crystal  space group  case  functional  remark  E_vac − E_F [eV]  experimental value
Pt4Pd4Bi  I4/mmm, #139  (110) facet, film thickness 12.0 Å  HISS  -  5.46  -
Co4ZnGa3  P4/mmm  (110) surface, 6.0 Å film  HISS  doubtful  4.35  -
Pd4CuSn  C2/m, #12  (010) facet, film thickness 4.3 Å  SOGGA  -  4.66  -
Pd3Au3Cu2  Immm, #71  (100) facet, film thickness 7.8 Å  HSE12  -  5.06  -
HfZrMo  -  thin film exposing the (100) face, ~8 Å thick  vdW-DF3-opt2  -  3.68  -
HfCoGe  Pnma, #62  (001) facet, film thickness 14.2 Å  MS1  -  3.68  -
SrLaAgIn  -  thin film exposing the (110) face, around 8 angstroms thick, outermost indium swapped out for aluminum  HSE06 hybrid DFT  -  3.07  -
ScRhCuSi2  I-4m2, #119  (100) facet, film thickness 7.7 Å  SOGGA  -  4.20  -
Ti4MoN4  I4/m, #87  (100) facet, film thickness 9.9 Å  r2SCAN meta-GGA  -  2.94  -
TiMnIrSn  F-43m  (110) surface, 6.5 Å film  r²SCAN+rVV10  doubtful  4.42  -
alpha-VIr  -  (100) facet, film thickness 11.5 Å  DFT-LDA  -  4.89  -
As2Te3  -  Cl substituting for Te (3-fold site) in a sheet, 16.7% Cl  r²SCAN+D3(BJ)  doubtful  5.02  -
Mg7InSn2  I4/mmm, #139  (100) facet, film thickness 9.6 Å  r²SCAN+D3(BJ)  -  3.60  -
U3Si  I4/mcm, #140  (101) facet, film thickness 7.3 Å  r2SCAN meta-GGA  -  3.35  -
AlSCl  -  neutral Cl-on-S antisite in a sheet, 36-atom cell  mBEEF  doubtful  4.16  -
WNiAl  Cmmm, #65  (010) facet, film thickness 14.7 Å  r2SCAN meta-GGA  -  4.43  -
SrAu2Al2  I4/mmm, #139  (100) facet, film thickness 8.6 Å  r2SCAN meta-GGA  -  3.73  -
Ti4MoC4  I4/m  (001) surface, 4.3 Å film  r²SCAN+SOC  -  3.77  -
TaSe2  -  two-dimensional structure  HISS  -  5.69  -
PtNi3  R-3m, #166  (10-10) facet, film thickness 6.8 Å  r²SCAN+rVV10  -  4.92  -
D024 ZrPt3  -  (0001) facet, film thickness 16.2 Å  HSE06 hybrid DFT  -  5.01  -
rock-salt TaC  -  (001) facet, film thickness 11.1 Å  r2SCAN meta-GGA  -  3.57  work function = 4.3 eV ((001) face, experiment quoted from Aizawa)
TaPd5Al4  P4/mmm, #123  (110) facet, film thickness 4.2 Å  optPBE-vdW  doubtful  4.70  -
BaPd2InAl  P4/nmm, #129  (100) facet, film thickness 9.1 Å  r2SCAN meta-GGA  -  3.29  -